Computed values

At the PET-MAD-S 1.6 (machine-learned potential) level, tetragonal Fr2RbH3 (space group I4/mmm) shows a formation energy of -0.1 eV/atom.
At the GGA-PBEsol level, YNaSSe (space group Cmmm) shows a calculated smallest direct gap of 1.539 eV.
At the r2SCAN meta-GGA level, Li2SnPbBr6 (space group Pm) shows a hole mass (harmonic mean over directions) of 2.237 m_e, a highest zone-centre vibration of the computed cell of 335.1 cm⁻¹ and an energy of mixing from LiSnBr3 and LiPbBr3 in the P21/m structure of 0.548 meV/atom.
At the r2SCAN meta-GGA level, NiAlSn (space group F-43m) shows a resistivity at 300 K of 6 μΩ cm.
At the DFT-LDA level, hexagonal ZrMo2C (space group P6_3/mmc) shows a density of states within about 0.2 eV of the Fermi level of 0.871 states/eV per atom.
According to GGA-PBEsol, orthorhombic magnesium metastannate (MgSnO3) (space group Pnma) (remark: without LO-TO splitting) has a highest zone-center phonon of 691 cm-1.
According to mBEEF, tetragonal dizirconium silicide (Zr2Si) (space group I4/mcm) has a volume of 19 Å³/atom. Experimentally, it has a volume of 19.29 Å³/atom (diffraction).
At the EV93 level, BaZnO2 (space group P3121) (-1.2% uniaxial strain along [0001]) shows a mean electronic relative permittivity of 3.970, a long-wavelength refractive index (mean over directions) of 1.992 and a birefringence (extraordinary less ordinary index) of 0.005.